{"formula": "MnNi", "sg": "P4/mmm", "xc": "optB86b-vdW", "formation enthalpy [eV/atom]": -0.17}
{"formula": "sanmartinite (zinc tungstate)", "xc": "DFT-PBEsol", "G_iso [GPa]": 54.4, "polycrystalline Young's modulus E [GPa]": 146, "Poisson's ratio of a randomly oriented polycrystal": 0.345, "elastic constant C11 [GPa]": 232, "elastic constant C12 [GPa]": 112, "elastic constant C13 [GPa]": 122}
{"formula": "hcp terbium", "xc": "BLYP", "remark": "4f moments left out", "magnetic moment [Bohr magnetons per atom]": 0.00, "experimental value": "saturation moment per atom 9.33 μB"}
{"formula": "thallium selenoiodide", "sg": "P4/mnc, no. 128", "xc": "r²SCAN0", "calculated VBM–CBM gap [eV]": 2.98, "experimental value": "band gap 1.86 eV (tetragonal, direct)"}
{"formula": "Bi12TiO20", "sg": "I23, no. 197", "xc": "r²SCAN+D3", "formation enthalpy [eV/atom]": -1.52}
{"formula": "diopside (calcium magnesium metasilicate)", "xc": "revPBE+D3", "remark": "of the electrons alone, at long wavelengths", "refractive index n": 1.73, "linear birefringence": 0.0424, "experimental value": "refractive index 1.685 (diopside, at 589 nm, mean of highest and lowest indices), size of the birefringence 0.029 (diopside, at 589 nm)"}
{"formula": "Ti5Ge3", "sg": "P63/mcm, no. 193", "xc": "DFT-r2SCAN", "volume [A^3/atom]": 16.1, "experimental value": "volume 16.06 Å³/atom (diffraction)"}
{"formula": "β-gallium(II) sulfide", "sg": "P63/mmc, no. 194", "xc": "DFT-r2SCAN", "cohesive energy (E_c) [eV/atom]": 3.66}
{"formula": "pyrite iron disulfide", "sg": "Pa-3, no. 205", "xc": "RPBE", "magnetic moment [Bohr magnetons per atom]": 0.00}
{"formula": "CeCu2Si2", "sg": "I4/mmm, no. 139", "xc": "HSEsol", "spin moment at the Ce site [μ_B]": 0.96, "experimental value": "ordered moment 0.1 μB (for Ce, roughly, at a low temperature, by neutron diffraction, in crystals that order, where others only superconduct)"}
{"formula": "RbSn2Br5", "sg": "I4/mcm", "xc": "r²SCANh", "calculated min. direct gap [eV]": 3.38, "experimental value": "optical gap 3.2 eV (powder, optical spectroscopy)"}
{"formula": "rock-salt rubidium iodide", "sg": "Fm-3m, no. 225", "xc": "HSEsol", "remark": "of the electrons alone, at long wavelengths", "refractive index n": 1.64, "linear birefringence": 0.000, "experimental value": "refractive index 1.647 (single crystal, at 589 nm, 298 K)"}